Calculated properties

EAM (force field) predicts that tetragonal W5TaTi2 (P42/mmc) has a V/N of 16.5 Å³/atom.
rVV10 gives L12 ScPd3 (Pm-3m) a V/N of 16.4 Å³/atom. When it is measured, the volume is 15.50 Å³/atom (diffraction).
PET-OMat-S (machine-learned potential) gives rhombohedral Mo5Ta2 (R-3m) (biaxially strained by +1% in the (10-10) plane) a V/N of 16.6 Å³/atom.
GGA-PBEsol predicts that hexagonal WHfN2 (P-6) (biaxially strained by +1.6% in the (10-10) plane) has a V/N of 11.6 Å³/atom.